Computed values

At the r2SCAN+rVV10 level, PtAuTe4 (space group P2/m) shows a ρ of 9.70 g/cm³, an energy above the lowest-energy combination of other phases of 12 meV/atom, an E_coh of 3.56 eV/atom and a D(E_F) of 0.44 per eV per atom.

At the DFT (r2SCAN) level, Ho8Bi3O8Te (space group P4/mmm) shows a smallest principal plasma frequency ħω_p of 0.01 eV, a ratio of the second-largest to the largest principal plasma energy of 1, a solar absorptance α_s (flat surface) of 52 %, a visible light transmission (VLT) at 10 nm film thickness of 94 %, a LSPR quality factor −ε′/ε″ (λ = 633 nm) of 0.00 and a reflectivity R(λ = 633 nm) of 47 %.

According to DFT (r2SCAN), tetragonal SnP has an Allen-Dynes logarithmic average frequency ω_ln calculated with the r2SCAN functional of 18.0 meV, a clean-limit London penetration depth (r2SCAN) of 31 nm, a coherence length ξ of the defect-free superconductor calculated with the r2SCAN functional of 8742 nm and a r2SCAN product λ⟨ω²⟩ of EPC constant and mean square phonon frequency of 189 meV².

According to DFT (r2SCAN), CrFe3Si4 (space group P21) has a computed E_gap of 0.00 eV.

According to DFT (r2SCAN), the (010) surface of CuInP4 (space group F222) has a surface energy per unit area of 0.89 J m⁻².

At the r2SCAN+rVV10 level, LaBiOSe2 (space group R-3m) (temperature: 300, grain: 50) shows a κ_L along the highest-κ direction at 300 K (r2SCAN, BTE) of 4.08 W/mK, an isotope-pure κ_ph at T = 300 K, averaged over directions (BTE, r2SCAN) of 3.13 W/mK, a fractional four-phonon contribution to the inverse lifetime of heat-carrying phonons at 300 K from Boltzmann transport theory at the r2SCAN level of 5.8 %, a phonon MFP at 50% of cumulative κ_L at 300 K from the Boltzmann transport equation with r2SCAN of 26.0 nm, a phononic thermal conductivity κ_ph parallel to the crystallographic a axis at 300 K from the BTE at the r2SCAN level of 4.08 W/mK and a κ_ph(300 K) parallel to b from the Peierls–Boltzmann equation at the r²SCAN level of 4.08 W/mK.

According to DFT (PBEsol), PrIr2Si2 (space group I4/mmm) has a Hubbard-I f-to-conduction-band excitation energy of 3.4 eV.

At the DFT (r2SCAN) level, SrPtTeO6 (space group P312) shows a κ_L along the highest-κ direction at 300 K (r2SCAN, BTE) of 12.65 W/mK and a lattice thermal conductivity enhancement on isotopic purification at 300 K (r2SCAN) of 1.0 %.

According to DFT (r2SCAN), NaTa2CN2 (space group P-3m1) has a width of the energy window where the principal components of Re ε differ in sign of 0.50 eV, a C* of 22, a CIELAB lightness of 73, a CIE a* of -1, a b* color value (+ yellow, − blue) of 22 and a smallest principal plasma frequency ħω_p of 1.20 eV.

At the r2SCAN+rVV10 level, LiZnGe2N4 (space group I-4) shows a mean atomic volume of 11.1 Å³ per atom.

At the DFT (r2SCAN) level, Tl2AgAl3Si3O12 (space group Cc) shows a mean atomic volume of 17.6 Å³ per atom.

At the perturbation theory (r2SCAN) level, AgScSe2 (space group P3m1) (temperature: 900, bands: hse06, carriers: electrons, doping: 19) shows an ε_∞ used in AMSET of 8.4.

In the lab, Lu2Si2O7 (C2/m) shows an optical gap of 7.15 eV (10 K, exciton peak in synchrotron VUV luminescence excitation). According to hybrid DFT (HSE06), Lu2Si2O7 (space group P41212) has a computed E_gap of 7.03 eV.

At the r2SCAN+D4 level, a W2Si3As3SeS3(0001) slab (space group P-6) shows a surface energy per unit area of 0.12 J m⁻².

According to DFT (r2SCAN), LaTcO5 (space group Cmcm) has a magnetic moment of 0.00 Bohr magnetons per atom.

According to DFT (r2SCAN), K6ZnGa4Ge17Si12 (space group F-43m) has a mean atomic volume of 22.2 Å³ per atom.

At the DFT (r2SCAN) level, Mg4Ti3TaN8 (space group R-3m) shows a G of 171 GPa and a Young's modulus of 408 GPa.

According to perturbation theory (r2SCAN), PtI2 (space group R-3) has an ε_∞ used in AMSET of 6.8.

According to G0W0 with spin-orbit coupling, Zn2SiS2 (space group Pmn21) has a computed E_gap of 2.01 eV.

According to r2SCAN+rVV10, ordered Ba0.5Sr0.5MgZnP2 (space group P-3m1) has a magnetic moment of 0.00 Bohr magnetons per atom.

At the r2SCAN+rVV10 level, an InSi2P(011) slab (space group Pmm2) (remark: may be polar) shows a surface energy per unit area of 1.15 J m⁻².

According to DFT (r2SCAN), TiV3O (space group P4/nmm) has a ρ of 6.06 g/cm³, an E_coh of 5.44 eV/atom and a D(E_F) of 1.02 per eV per atom.

At the hybrid DFT (HSE06) level, MoCrP4 (space group Cm) shows a computed E_gap of 0.00 eV.

According to hybrid DFT (HSE06), Al2(CN2)3 (space group R-3c) has a magnetic moment of 0.00 Bohr magnetons per atom.